Simulation summary

matlockite-type BiOBr (structure from r2SCAN with the rVV10 vdW correction) was studied in G₀W₀@HSE06, where its computed E_g^dir equals 4.14 eV. Measurements on it find a smallest direct gap of 3.0 eV (293 K, optical absorption).
orthorhombic BaZnOS in Cmcm was studied in vdW-DF-cx, where its cell parameter a equals 3.927 angstrom, its b equals 12.767 angstrom and its c-axis lattice parameter equals 6.059 angstrom. Measurements on it find a = 3.962, b = 12.854, c = 6.117 Å (240 K, diffraction, on the paper's own axes).